{"compound": "thiospinel CuCo₂S₄", "method": "DFT (r2SCAN)", "formation enthalpy [eV per atom]": -0.53}
{"compound": "rock salt SnSe(110)", "system": "6.3 Å film", "method": "r2SCAN+rVV10", "workfunction [eV]": 4.17, "experiment": "SnSe (Pnma): work function 3.9 eV"}
{"compound": "CoTc", "space_group": "P4/mmm", "method": "rSCAN", "DOS near EF (about ±0.4 eV) [states/eV per atom]": 1.107, "direction-averaged ωp [eV]": 7.418, "ab-plane unscreened plasma frequency [eV]": 7.909, "Drude plasma frequency for light polarized along c [eV]": 6.320, "directionally averaged resistivity–mean free path product [10⁻¹⁶ Ω m²]": 5.019, "resistivity–mean free path product in the basal plane [10⁻¹⁶ Ω m²]": 4.584}
{"compound": "ScCo2Si2", "space_group": "I4/mmm", "system": "(100) surface, 5.6 Å film", "method": "DFT (PBE)", "workfunction [eV]": 4.49}
{"compound": "rhombohedral InGaSeTe", "space_group": "R3m", "method": "PET-MAD-S 1.6+D3(BJ) (machine-learned potential)", "Voigt–Reuss–Hill shear modulus [GPa]": 15.81, "VRH-averaged elastic modulus E [GPa]": 39.74, "stiffness matrix element C11 [GPa]": 66.97, "stiffness matrix element C12 [GPa]": 19.11, "stiffness matrix element C13 [GPa]": 12.94, "stiffness matrix element C33 [GPa]": 35.25}
{"compound": "hexagonal Nb₄C₂PS", "space_group": "P-6m2", "system": "neutral S monovacancy (V(S)), under +2.4% of biaxial strain in the (0001) plane, 32-atom cell", "method": "DFT (PBE)", "average outward breathing displacement of the defect's nearest neighbours [angstrom]": 0.016, "maximum atomic displacement in the host lattice [angstrom]": 0.060}
{"compound": "trigonal NbWSe₄", "space_group": "P-3m1", "method": "PBE+D3(BJ)", "DOS near EF (about ±0.4 eV) [states/eV per atom]": 0.385}
{"compound": "monoclinic TiSnS₂Se₂", "space_group": "Cm", "system": "two-dimensional (2D) nanosheet, 2 layers", "method": "PBE+D3(BJ)", "cleavage energy Ecl [J/m²]": 0.38}
{"compound": "B3 AlP(110)", "system": "3.9 Å film", "method": "PBE+D3(BJ)", "ionization energy [eV]": 5.85}
{"compound": "chalcopyrite AgGaSe₂", "system": "Mn at the Ag position (Mn(Ag)), 1 in 8", "method": "DFT-LDA", "remark": "doubtful: it includes the strain energy of another functional's geometry", "ΔE_sub [eV]": 1.11}
{"compound": "trigonal AlGaAs₂(11-20)", "space_group": "P3m1", "system": "4.0 Å film", "method": "PBE+D3(BJ)", "ionization energy [eV]": 5.51}
{"compound": "rhombohedral ZnSiPAs(11-20)", "space_group": "R3m", "system": "9.7 Å film", "method": "PBE+D3", "DOS near EF (about ±0.2 eV) [states/eV per atom]": 0.239}
{"compound": "trigonal GeSSe", "space_group": "P3m1", "system": "two-dimensional (2D) nanosheet, 1 layer", "method": "PBEsol+D3(BJ)", "remark": "doubtful: the gap is so narrow that the bands may be crossed or inverted", "computed band gap [eV]": 0.03}
{"compound": "rhombohedral Al₂CTe", "space_group": "R3m", "method": "PET-OMAD-S (machine-learned potential)", "average volume per atom [Å3/atom]": 19.0}
{"compound": "orthorhombic HfZrO₄(010)", "space_group": "Pmmn", "system": "3.6 Å film", "method": "DFT (PBE)", "specific surface energy [J/m²]": 0.81}
{"compound": "rhombohedral Ti₂Cl₃Br₃", "space_group": "R3", "method": "PBE+D3(BJ)", "average volume per atom [Å3/atom]": 24.7}
{"compound": "orthorhombic CoNiGeSi", "space_group": "Pmn2₁", "method": "optB86b-vdW", "DOS near EF (about ±0.2 eV) [states/eV per atom]": 0.353}
{"compound": "cubic MgCdGa₄O₈", "space_group": "F-43m", "method": "DFT (PBEsol)", "static dielectric constant κ": 10.8}
{"compound": "trigonal TiWN(11-20)", "space_group": "P3m1", "system": "7.5 Å film", "method": "DFT-LDA", "remark": "doubtful: it includes the strain energy of another functional's geometry", "specific surface energy [J/m²]": 3.32}
{"compound": "orthorhombic WMo₃", "space_group": "Immm", "method": "DFT (PBEsol)", "computed band gap [eV]": 0.00}
{"compound": "triclinic Hf₃GeSi₄O₁₆", "space_group": "P1", "method": "MACE-MPA-0 (machine-learned potential)", "formation enthalpy [eV per atom]": -2.99}
{"compound": "Nb5Se2S2", "space_group": "C2/m", "method": "DFT (PBEsol)", "DOS near EF (about ±0.4 eV) [states/eV per atom]": 0.517}
{"compound": "Y2O2Te", "space_group": "I4/mmm", "method": "TASK", "orientationally averaged effective hole mass (harmonic average) [m₀]": 0.433}
{"compound": "InNbS2Se2", "space_group": "Pm", "method": "PBE+D3(BJ)", "average volume per atom [Å3/atom]": 22.9}
{"compound": "TiTaAl6", "space_group": "P4/mmm", "system": "Si substituting for Al (next to 8 Al, 2 Ta and 2 Ti), 1 in 24", "method": "optB88-vdW", "DOS near EF (about ±0.4 eV) [states/eV per atom]": 0.282}
{"compound": "triclinic In₂ScGaAl₄O₁₂", "space_group": "P1", "method": "DFT-LDA", "remark": "doubtful: it includes the strain energy of another functional's geometry", "energy of mixing ΔE_mix (reference states: InGaAl₂O₆ and InScAl₂O₆, both in space group Cm) [meV/atom]": 21.40}
{"compound": "tetragonal NaLuO₂", "space_group": "I4₁/amd", "method": "PW91", "remark": "doubtful: it includes the strain energy of another functional's geometry", "formation enthalpy [eV per atom]": -2.80}
{"compound": "Al3GaO6", "space_group": "R3", "system": "neutral H interstitial, 40-atom cell, from the pure elements", "method": "PBEsol+D3(BJ)", "remark": "doubtful: it includes the strain energy of another functional's geometry", "formation energy E_f [eV]": 3.05}
{"compound": "orthorhombic In₂Al₂AsSb₃", "space_group": "Pmm2", "system": "Mg at the In position (Mg(In)) (next to 2 As and 2 Sb), 1 in 8", "method": "DFT (PBEsol)", "cell parameter a [angstrom]": 4.325, "b-axis length [angstrom]": 4.412, "c [angstrom]": 12.58, "mean dopant-site bond length (CN = 4) [angstrom]": 2.698, "lattice volume change on a per-atom basis [%]": -0.467}
{"compound": "Se", "space_group": "Pm-3m", "method": "PET-OMat-S (machine-learned potential)", "average volume per atom [Å3/atom]": 22.8, "experiment": "Se (P21/c): volume 30.28 Å³/atom (diffraction)"}
{"compound": "tetragonal LiOH", "space_group": "P4/nmm", "system": "two-dimensional (2D) nanosheet, 3 layers", "method": "PBE+D3(BJ)", "cleavage energy Ecl [J/m²]": 0.47}
{"compound": "β-Si₃N₄", "system": "Ga at the Si position (Ga(Si)), 1 in 12", "method": "RPBE", "remark": "doubtful: it includes the strain energy of another functional's geometry", "ΔE_sub [eV]": 3.54}